{"formula": "Co-Cu compound CoCu2", "sg": "P-3m1, #164", "xc": "EAM (force field)", "remark": "without LO-TO splitting", "highest phonon wavenumber at q = 0 (without LO–TO splitting) [1/cm]": 255}
{"formula": "Cs2In2Fe2O7", "sg": "P-31m", "xc": "PBE+U", "cell parameter a [Å]": 5.580, "lattice parameter c [Å]": 7.442}
{"formula": "Ba2TiSnO6", "sg": "P4/mmm", "case": "-1.2% uniaxial strain along [001]", "xc": "r2SCAN meta-GGA", "remark": "doubtful", "harmonic average of the effective mass of holes over crystal directions [mₑ]": 1.157}
{"formula": "MgGe2PbO5", "sg": "P3m1, #156", "case": "external pressure of 1 GPa", "xc": "rVV10", "volume change [%]": -2.647}
{"formula": "indium aluminum gallium telluride (In6AlGaTe8)", "sg": "Amm2, #38", "xc": "DFT (PBEsol)", "remark": "doubtful: the gap is so narrow that the bands may be crossed or inverted", "calculated smallest valence-to-conduction band gap at the same k-point [eV]": 0.141}
{"formula": "calcium bismuth tin oxide (CaBi2SnO6)", "sg": "R-3, #148", "case": "+0.75% isotropic strain within the (0001) plane", "xc": "PBE+D3(BJ)", "average electron effective mass [mₑ]": 0.56}
{"formula": "matlockite-type BaFCl", "case": "external pressure of 3 GPa", "xc": "r2SCAN meta-GGA", "cell volume per atom [A^3/atom]": 22.1, "measured": "BaFCl (P4/nmm) at ambient pressure: volume 23.25 Å³/atom (diffraction)"}
{"formula": "platinum molybdenum selenide (PtMoSe4)", "sg": "P2/m, #10", "xc": "rev-vdW-DF2", "E_form [eV per atom]": -0.26}
{"formula": "β-Si3N4", "case": "input structure in space group P63/m", "xc": "PET-MAD-S 1.6 (machine-learned potential)", "total-energy difference E − E_I-43d [meV per atom]": -93.16}
{"formula": "lutetium palladium nickel germanide (Lu2PdNiGe2)", "sg": "Pmmn, #59", "xc": "DFT (PBE)", "largest local magnetic moment (spin contribution) [μ_B]": 0.000}
{"formula": "Au-Cu-Sn compound Au3Cu3Sn2", "sg": "Amm2, #38", "xc": "r2SCAN meta-GGA", "E_form [eV per atom]": 0.03}
{"formula": "Al3AsSb2", "sg": "P3m1, #156", "case": "+3% biaxial strain parallel to (11-20), zero out-of-plane strain", "xc": "DFT (PBE)", "E_strain [meV per atom]": 19.18, "mean in-plane normal stress in the tension-positive convention [GPa]": 3.446}
{"formula": "BAs", "sg": "P6_3/mmc, #194", "case": "+3% [11-20] uniaxial strain", "xc": "LDA (VWN)", "calculated VBM–CBM gap [eV]": 0.00, "measured": "unstrained BAs (cubic, F-43m): band gap 1.81 eV"}
{"formula": "rhombohedral LaOF", "sg": "R-3m, #166", "xc": "r²SCAN+rVV10", "calculated smallest valence-to-conduction band gap at the same k-point [eV]": 4.646}
{"formula": "thallium iodide (TlI)", "sg": "Pm-3m, #221", "case": "at the lattice parameters of CsI", "xc": "GW (G0W0@LDA)", "calculated smallest valence-to-conduction band gap at the same k-point [eV]": 3.457, "measured": "unstrained TlI (Cmcm): band gap 2.8 eV"}
{"formula": "indium telluride (InTe)", "sg": "P6_3/mmc, #194", "case": "-2.4% isotropic strain within the (0001) plane", "xc": "PBE+D3", "remark": "without LO-TO splitting", "highest phonon wavenumber at q = 0 (without LO–TO splitting) [1/cm]": 214}